Computed values

Formula  Space group  System  Method  Volume [Å³ per atom]  measured
PtS₃Se₅Sn₃  P3m1  -  rev-vdW-DF2  23.6  -
CoRu₆Si₇  P4/mmm  -  MACE-MPA-0 (machine-learned potential)  12.3  -
Co₆IrNi₅  Cmmm  -  PBEsol  10.8  -
As₄CdGa₄Se  R3m  +2% uniaxial strain along [11-20]  CHGNet 0.3.0+D3(BJ) (machine-learned potential)  23.6  -
Co₂In₃Mn  P4/mmm  -  PBEsol  15.2  -
FHMg  Ima2  -  r2SCAN  10.4  -
LiNaS₂Zn  I4̄m2  -  PBEsol  18.3  -
Cu7Ag  P-6m2  -1.5% biaxial strain in the (10-10) plane  r2SCAN  12.1  -
CsHSb  C2/m  -  r2SCAN  35.5  -
Ag₂MgSeSiTe₃  Cm  -  r2SCAN  29.6  -
Ba₂O₄Si  P2₁/m  -  HSE06  18.1  Ba2O4Si (Pnma): volume = 15.84 Å³/atom (diffraction)
CrO₁₂W₃  Cm  +1% biaxial strain in the (001) plane  MACE-MPA-0 (machine-learned potential)  14.4  -
F₂Pd  Pa3̄  -  BEEF-vdW  13.3  F2Pd (P42/mnm): volume = 13.87 Å³/atom (diffraction)
I₂S₂Zr  P1̄  +1% biaxial strain in the (001) plane  rev-vdW-DF2  30.8  -
Cu₂MgPd₃  P3̄m1  +4.5% biaxial strain in the (10-10) plane  PET-OMAD-S (machine-learned potential)  14.3  -
ordered Mg₀.₅Zn₀.₅S  P1  Cm order  PET-OMAD-S (machine-learned potential)  20.8  -